Calculated properties

Q: What does PET-OMat-S (machine-learned potential) give for tetragonal AgCuInS₄Tl [#82] (lattice fixed to that of AgCuTlInSe₄) (remark: without LO-TO splitting)?
A: The highest zone-center phonon frequency is 237 cm⁻¹.

Q: What does SOGGA11 give for tetragonal Cu₂In [#139]?
A: The volume is 16 Å³ per atom.

Task: estimate the DFT-PBEsol result for rhombohedral CZnZr₂ [#166] (remark: without LO-TO splitting).
Answer: highest zone-center phonon frequency 562 cm⁻¹

Task: estimate the DFT (r2SCAN) result for wurtzite InSb [P63mc] (+1.5% shear strain between [0001] and [1-100]) (remark: doubtful: the gap is so narrow that the bands may be crossed or inverted).
Answer: calculated smallest direct gap 0.072 eV
Experiment gives unstrained InSb (zinc blende, F-43m) a band gap of 0.24 eV.

Q: What does DFT-PBEsol give for tetragonal LuN₄Sc₃ [#123]?
A: The density of states within about 0.2 eV of the Fermi level is 0.040 states/eV per atom, the shear modulus (Hill average) is 161.0 GPa, the Young's modulus (Hill average) is 382.1 GPa, the elastic constant C11 is 416.0 GPa, the elastic constant C12 is 93.89 GPa and the elastic constant C13 is 97.00 GPa.

Q: What does vdW-DF2 give for AlInSbBi [Pmm2] (-0.8% biaxial strain in the (010) plane) (remark: without LO-TO splitting)?
A: The highest zone-center phonon frequency is 263 cm⁻¹.

Q: What does DFT-PBEsol give for trigonal Ag₂Al₄CuIr [#156] (+0.8% [112̄0] uniaxial strain)?
A: The volume is 16 Å³ per atom.

Task: estimate the DFT (r2SCAN) result for cubic Co₄NiTa [#216] (remark: doubtful).
Answer: lowest optical phonon at the zone centre (negative if imaginary) 94.16 cm⁻¹

Task: estimate the DFT (r2SCAN) result for rhombohedral AsGaInP [#160].
Answer: volume 24 Å³ per atom

Task: estimate the DFT (r2SCAN) result for tetragonal CaGePtSi₂ [#107] (remark: without LO-TO splitting).
Answer: highest zone-center phonon frequency 342 cm⁻¹

Task: estimate the rVV10 result for trigonal STe₇W₄ [#156].
Answer: bulk modulus 43 GPa

Q: What does DD-r²SCANH give for monoclinic Ca₃WO₆ (tricalcium tungstate) [#14] (applied [100]–[010] shear of +1.5%)?
A: The calculated smallest direct gap is 5.905 eV.

Q: What does DFT-PBEsol give for tetragonal Al₃CuRu₂W₂ [#99]?
A: The resistivity at 300 K is 51 μΩ cm.

Q: What does DFT (r2SCAN) give for Ba4O3F2 [C2/m]?
A: The volume is 23 Å³ per atom.

Task: estimate the r²SCAN+D3(BJ) result for monoclinic GePdSe₄ [#10].
Answer: density of states within about 0.2 eV of the Fermi level 0.122 states/eV per atom

Task: estimate the hybrid DFT (HSE06) result for monoclinic Ag₄ScY [#12] (biaxially strained by +1% in the (010) plane).
Answer: density of states within about 0.2 eV of the Fermi level 0.346 states/eV per atom, energy relative to the unstrained cell 1.221 meV/atom and mean in-plane stress, positive in tension 0.988 GPa